Calculated properties

formula & symmetry & case & method & remark & result & observed \\
\hline
MnNbP2 & P-3m1 & - & rSCAN & - & magnetic moment 0.63 μB per atom & - \\
NaNbO3 & Amm2 & - & MACE-MPA-0 (machine-learned potential) & - & volume 13.1 Å³ per atom & NaNbO3 (Pbcm): volume = 11.89 Å³/atom (diffraction) \\
PbTiSe3 & Amm2 & - & MACE-MPA-0 (machine-learned potential) & - & wavenumber of the lowest-lying optical phonon at the Brillouin zone centre (negative if imaginary) -35.48 cm^-1 & - \\
TiBiSc2O6 & R32 & - & PBE & - & ρ$_{calc}$ 5.702 g/cm³; mean NN distance 2.011 Å; lattice parameter along the a axis 5.618 Å; c lattice constant 14.15 Å; avg. NN distance at the Bi site (3 neighbors) 2.293 Å & - \\
Ba$_{2}$NbPbO$_{6}$ & P4/mmm & - & PBEsol & - & electronic density of states near the Fermi level (within about 0.2 eV) 0.087 states/eV per atom & - \\
chromium phosphide & P6$_{3}$/mmc & - & PBEsol & - & ρ$_{calc}$ 5.799 g/cm³; mean NN distance 2.299 Å; lattice parameter along the a axis 3.037 Å; c lattice constant 5.947 Å; avg. NN distance at the P site (6 neighbors) 2.299 Å & CrP (MnP type, Pnma): density = 5.46 g/cm³ (powder, direct density measurement) \\
face-centered cubic aluminum & - & - & LDA & - & electronic density of states near the Fermi level (within about 0.2 eV) 0.386 states/eV per atom; average Fermi velocity 15.02 10⁵ m/s; G$_{H}$ 34.53 GPa; E$_{Hill}$ 91.21 GPa; elastic stiffness coefficient c$_{11}$ 124.8 GPa; elastic stiffness coefficient c$_{12}$ 64.88 GPa & shear modulus = 26 GPa (bulk), Young's modulus = 69 GPa (wire), C11 = 108.2 GPa (fcc), C12 = 61.3 GPa (fcc) \\
ScAlNb2O8 & C222 & +3.6% biaxial strain in the (010) plane & r2SCAN & - & longest Sc bond length in the first coordination shell 2.137 Å; strain perpendicular to the (010) plane -4.068 % & - \\
HfSSe & P2$_{1}$/m & - & LDA & - & computed lowest direct bandgap 0.619 eV & - \\
LaSbSc2O6 & R32 & at 12 GPa & PBEsol & - & computed lowest direct bandgap 1.013 eV & - \\
W$_{2}$SO$_{9}$ & Cmmm & - & SevenNet-0 (machine-learned potential) & - & wavenumber of the lowest-lying optical phonon at the Brillouin zone centre (negative if imaginary) -788.6 cm^-1 & - \\
TmCo3As3 & Pnma & - & PBE & - & lattice parameter along the a axis 11.52 Å; unit cell dimension b 3.900 Å; c lattice constant 10.15 Å & - \\
LaScAl$_{2}$O$_{6}$ & P$\bar{3}$m1 & -0.5% (10$\bar{1}$0) biaxial strain & PET-OMat-S (machine-learned potential) & - & E(ε) − E(0) 0.391 meV atom⁻¹; average in-plane stress (σ$_{xx}$ + σ$_{yy}$)/2 (tensile > 0) -1.056 GPa & - \\
Pt$_{3}$Ir$_{5}$Si$_{4}$ & P3m1 & - & r2SCAN & - & electronic density of states near the Fermi level (within about 0.4 eV) 0.461 states/eV per atom & - \\
SnGeSeTe & - & nanosheet, uniaxial ε = +1% along the shortest lattice translation & rev-vdW-DF2 & - & lattice parameter along the a axis 4.239 Å; unit cell dimension b 4.558 Å; mean NN distance 2.730 Å; vertical distance between the top and bottom atoms 8.722 Å; distance from germanium to the closest atom in its first coordination shell 2.545 Å; longest Ge bond length in the first coordination shell 2.833 Å & - \\
zinc metasilicate & C2/m & - & rigid-ion Morse (force field) & doubtful: it relaxed to a cell whose proportions differ from the given one's by over 8% & wavenumber of the lowest-lying optical phonon at the Brillouin zone centre (negative if imaginary) 101.5 cm^-1 & - \\
NbVS$_{4}$ & P$\bar{6}$m2 & - & PBE+D3(BJ) & - & formation energy -1.06 eV/atom & - \\
GeTiO3 & Pm-3m & - & PBE & - & wavenumber of the lowest-lying optical phonon at the Brillouin zone centre (negative if imaginary) -237.9 cm^-1 & - \\
parkerite-type Pd$_{3}$Bi$_{2}$Se$_{2}$ & - & +1% (010) biaxial strain & PBE & - & electronic density of states near the Fermi level (within about 0.4 eV) 0.340 states/eV per atom; E(ε) − E(0) 1.019 meV atom⁻¹; average in-plane stress (σ$_{xx}$ + σ$_{yy}$)/2 (tensile > 0) 0.724 GPa & - \\
Al$_{4}$TeSe$_{2}$S & P3m1 & - & HSE06@PBE & - & computed lowest direct bandgap 2.057 eV & - \\
ordered ZrSe$_{0.25}$Te$_{1.75}$ & P3m1 & - & rVV10 & without LO-TO splitting & highest-frequency Γ mode without LO–TO splitting 214 cm^-1 & - \\
TiTaCo$_{2}$ & P4/mmm & - & PBE & without LO-TO splitting & highest-frequency Γ mode without LO–TO splitting 271 cm^-1 & - \\
Co$_{21}$In$_{2}$B$_{6}$ & Fm$\bar{3}$m & - & PBE & - & magnetic moment 0.74 μB per atom & - \\
HgZn$_{4}$Se$_{4}$Te & Imm2 & -2.4% (001) biaxial strain & PBEsol+D3 & - & volume 24.1 Å³ per atom & - \\
aluminum niobate & P$\bar{1}$ & - & PBEsol & - & wavenumber of the lowest-lying optical phonon at the Brillouin zone centre (negative if imaginary) 81.27 cm^-1; average ε$_{∞}$ 4.535; direction-averaged n(0) 2.130 & - \\
boron arsenide & P6$_{3}$/mmc & +1% (0001) biaxial strain & rev-vdW-DF2 & - & volume 18.6 Å³ per atom & unstrained BAs (F-43m): volume = 13.63 Å³/atom (diffraction) \\
ordered Hf$_{0.75}$Zr$_{0.25}$Se$_{2}$ & Pmm2 & - & LAK & doubtful: it includes the strain energy of another functional's geometry & formation energy -1.09 eV/atom & - \\
ScInO$_{3}$ & R32 & +2% biaxial strain parallel to (0001), zero out-of-plane strain & revPBE & doubtful & hole effective mass m$_{h}$* harmonically averaged over directions 1.528 m0 & - \\
rutile TiO2 & P42/mnm & -1.5% biaxial strain in the (100) plane & PBE & - & c lattice constant 2.919 Å; ρ$_{calc}$ 4.201 g/cm³; mean NN distance 1.945 Å; distance from oxygen to the closest atom in its first coordination shell 1.945 Å; longest O bond length in the first coordination shell 2.005 Å; strain perpendicular to the (100) plane 1.834 % & unstrained TiO2 (P42/mnm): a = 4.59, c = 2.96 Å (powder, X-ray diffraction); unstrained TiO2 (rutile, P42/mnm): density = 4.25 g/cm³ \\
MoCrSi$_{2}$ & P2$_{1}$ & +0.8% (100) biaxial strain & r2SCAN & - & longest Cr bond length in the first coordination shell 2.957 Å; strain perpendicular to the (100) plane -0.542 % & - \\
scandium aluminate & R3c & +1.6% (0001) biaxial strain & PBE & - & computed E$_{gap}$ 4.55 eV & - \\
ScGa$_{3}$C & Pm$\bar{3}$m & - & LDA (VWN) & doubtful & electronic density of states near the Fermi level (within about 0.2 eV) 0.609 states/eV per atom & - \\